Computed values

At the r2SCAN meta-GGA level, YRh4B4 [P42/nmc] shows a mean atomic volume of 11.6 Å^3/atom. Measurements on YRh4B4 (P42/nmc) find a volume of 11.59 Å³/atom (diffraction).

At the DFT (PBEsol) level, UPt2Ge2 [P4/nmm] shows a mean atomic volume of 18.1 Å^3/atom.

At the r2SCAN meta-GGA level, Na2ZnSe2 [Ibam] shows a mean atomic volume of 23.6 Å^3/atom.

At the r2SCAN meta-GGA level, VMnFe4Si2 [P4/mmm] shows a mean atomic volume of 11.2 Å^3/atom.

At the DFT (PBE) level, ordered Cs0.5Rb0.5Au [Fm-3m] shows a mean atomic volume of 39.5 Å^3/atom.

At the r2SCAN+rVV10 level, Cu2ZnO4 [Fd-3m] shows a mean atomic volume of 10.0 Å^3/atom.

At the r2SCAN meta-GGA level, Yb2U7O3N6 [I4/mmm] shows a mean atomic volume of 14.4 Å^3/atom.

At the DFT (PBE) level, Hf3Ir2Pt13Sn2 [P4mm] shows a mean atomic volume of 16.4 Å^3/atom.

At the r2SCAN+U+rVV10 level, CuNiBr4 [Pmn21] shows a mean atomic volume of 23.9 Å^3/atom.

At the HSE06 hybrid DFT level, LaBO3 [Pnma] shows a mean atomic volume of 12.4 Å^3/atom. As measured, it has a volume of 12.39 Å³/atom (296 K, diffraction).

At the r2SCAN meta-GGA level, Bi2HfO4Te [P4/mmm] shows a mean atomic volume of 16.4 Å^3/atom.

At the r2SCAN meta-GGA level, NbReB [Pmma] shows a mean atomic volume of 12.5 Å^3/atom.

According to r2SCAN+U, C-type CrP3O9 [Cc] has a mean atomic volume of 11.9 Å^3/atom. Measurements on it find a volume of 11.86 Å³/atom (293 K, diffraction).

According to DFT (PBE), CsVOS2 [Pbcm] has a mean atomic volume of 30.7 Å^3/atom.

According to r2SCAN+rVV10, tetragonal RbCdF3 has a mean atomic volume of 16.8 Å^3/atom.

At the r2SCAN+rVV10 level, PdSe2Cl6 [P-1] shows a mean atomic volume of 26.1 Å^3/atom. In the lab, PdSe2Cl6 (C2/c) shows a volume of 26.91 Å³/atom (diffraction).